DFT results

Formula	Symmetry	Case	experiment	Theory	Result
hexagonal ZrWN2	P-6m2, hexagonal	-	-	GGA-PBEsol	lattice constant a 3.642 Å; lattice constant c 4.376 Å
stishovite (silica)	-	point defect P_O, (001)-oriented, in-plane biaxial strain of -3.6%, 1 of 16 sites doped	-	GGA-PBE	lattice constant a 4.081 Å; lattice constant c 2.915 Å; mean distance from the doped site to its 3 nearest neighbours 2.082 Å; change in volume per atom 6.046 %
Mn2Cu3	C2/m	-	-	GGA-PBEsol	lattice constant a 8.520 Å; lattice constant b 2.609 Å; lattice constant c 6.253 Å; density 8.365 g/cm³; mean distance to the nearest neighbour 2.535 Å; β of the conventional cell 120.9 °
monoclinic SnSSe	C2, monoclinic	point defect Sb_Sn (next to 2 S and 4 Se), substituted fraction x = 1/8	-	r²SCAN	lattice constant a 12.95 Å; lattice constant b 7.558 Å; lattice constant c 7.582 Å; mean distance from the doped site to its 6 nearest neighbours 2.731 Å; change in volume per atom 0.265 %
SD-Li2PNO2	-	-	a = 9.069, b = 5.4, c = 4.686 Å (powder X-ray diffraction, on the paper's own axes)	r²SCAN	lattice constant a 9.017 Å; lattice constant b 5.383 Å; lattice constant c 4.699 Å
orthorhombic Y2GaSn2As	Amm2, orthorhombic	-	-	GGA-PBE	lattice constant a 6.168 Å; lattice constant b 4.415 Å; lattice constant c 10.67 Å; density 6.402 g/cm³; mean distance to the nearest neighbour 2.978 Å; shortest distance between two atoms 2.935 Å
trigonal ZrWSe2Te2	P3m1, trigonal	Zr-site vanadium, substituted fraction x = 1/4	-	rev-vdW-DF2	lattice constant a 3.532 Å; lattice constant c 13.60 Å; mean distance from the doped site to its 6 nearest neighbours 2.663 Å; change in volume per atom -2.169 %
trigonal IrPtCu	P3m1, trigonal	-	-	GGA-PBE	lattice constant a 2.730 Å; lattice constant c 6.591 Å; density 17.59 g/cm³; mean distance to the nearest neighbour 2.652 Å; mean distance from Pt to its 12 nearest neighbours 2.733 Å